DFT results

formula	symmetry	functional	result	experimental value
KAgNpBr6	P-31c	r2SCAN+rVV10	hole mass (in the ab plane) 5.6 m_e	-
monoclinic MgSn₂Sr₂	C2/m	r2SCAN	plasma frequency 0.86 eV; rms Fermi velocity 3.30 ×10⁵ m/s; resistivity times mean free path 239 ×10⁻¹⁶ Ω m²; lowest plasma frequency 0.54 eV; highest plasma frequency 1.04 eV; resistivity times mean free path along best axis 174 ×10⁻¹⁶ Ω m²	-
monoclinic AgBr₄CsSn	P2₁/m	r2SCAN+rVV10	electrons per atom (filled shells, Sn 5p) 1.6; electrons per atom (filled shells, Br 4p) 5.5; band centre from the valence band top (filled shells, Br 4p) -1.92 eV	-
BaCd2Si3O9	P-1	r2SCAN	electrons per atom (filled shells, Ba 5p) 5.9; band centre from the valence band top (filled shells, Ba 5p) -10.37 eV; electrons per atom (filled shells, Cd 4d) 9.9; band centre from the valence band top (filled shells, Cd 4d) -5.91 eV; electrons per atom (filled shells, Si 3p) 0.9; band centre from the valence band top (filled shells, Si 3p) -4.37 eV	-
trigonal CaLa	P3̄m1	r2SCAN	states at the Fermi level 0.84 per eV per atom	-
tetragonal Ag₅GaMg	P4/mmm	r2SCAN	mean Bader charge (Mg) 1.56 e; mean Bader charge (Ag) -0.37 e; mean Bader charge (Ga) 0.30 e	-
Cs2MoSCl5	I4mm	r2SCAN+U+rVV10	electrons per atom (filled shells, Cs 5p) 6.0; band centre from the valence band top (filled shells, Cs 5p) -6.19 eV; electrons per atom (filled shells, Mo 4d) 4.5; electrons per atom (filled shells, S 3p) 4.2; band centre from the valence band top (filled shells, S 3p) -1.70 eV; electrons per atom (filled shells, Cl 3p) 5.5	-
rhombohedral Al₂BaZn	R3m	r2SCAN	electrons per atom (filled shells, Ba 5p) 6.0; band centre from the Fermi level (filled shells, Ba 5p) -13.85 eV; electrons per atom (filled shells, Zn 3d) 9.9; band centre from the Fermi level (filled shells, Zn 3d) -7.82 eV; electrons per atom (filled shells, Al 3p) 2.8; band centre from the Fermi level (filled shells, Al 3p) -2.79 eV	-
Sr2Pd4Bi3As	P-4m2	r2SCAN	electrons per atom (filled shells, As 4s) 1.8; band centre from the Fermi level (filled shells, As 4s) -10.77 eV; electrons per atom (filled shells, As 4p) 3.8; band centre from the Fermi level (filled shells, As 4p) -3.11 eV	-
FePd9Ga2	P4/mmm	r2SCAN	nearest neighbours (Fe–Pd) 2.72 Å; nearest neighbours (Pd–Pd) 2.72 Å; nearest neighbours (Pd–Ga) 2.73 Å	-
triclinic C₂₄H₂₀N₂O₆	P1̄	r2SCAN+rVV10	energy above hull 188 meV/atom; cohesive energy 5.22 eV/atom; density 1.51 g/cm³	-
Gd3Mg2Sb3O14	R-3m	r2SCAN	mean electron mass 0.42 electron masses	-
MnGeO4	Cmmm	r2SCAN+U	mean electron mass 0.49 electron masses	-
hexagonal Cr₃O₈Te	P6₃mc	r2SCAN+U	net moment 0.67 μB per atom	-
tetragonal Ca₂Ge₄MnPd₃	P4̄m2	r2SCAN	volume 18.9 Å³ per atom	-
CuMoO3F2	P21/m	r2SCAN+U	net moment 0.00 μB per atom	-
orthorhombic Pd₄Sc₃Zn₄	Immm	r2SCAN	mean Bader charge (Sc) 1.64 e; mean Bader charge (Pd) -1.27 e; mean Bader charge (Zn) 0.04 e	-
Ag3RhCl2F6	C2/m	r2SCAN	mean spins with what they induce (Rh) 1.57 μB	-
rhombohedral Fe₃Rh₄Zn	R3̄m	r2SCAN	magnetisation 1.49 T; spin polarisation at Fermi level -51 %	-
tetragonal Al₃Ir₄Ta	P4/mmm	r2SCAN	states at the Fermi level per eV per atom of its element (Ta 5d) 0.64; states at the Fermi level per eV per atom of its element (Ir 5d) 0.17; states at the Fermi level per eV per atom of its element (Al 3p) 0.061	-
cubic In₂Pd₆Sr₃	Im3̄m	r2SCAN	wavelength (dip in reflectance) 480 nm; reflectance (dip in reflectance) 42 %	-
monoclinic CeK₂O₁₅Si₆	C2/c	r2SCAN	volume 14.1 Å³ per atom	volume = 14.03 Å³/atom (diffraction)
orthorhombic C₄Ti₆Zn	Cmcm	r2SCAN	permittivity at 633 nm (ε1) 5.5; permittivity at 633 nm (ε2) 15	-
triclinic Ba₂CuF₁₄Fe₂	P1̄	r2SCAN+U	calculated band gap 0.57 eV	-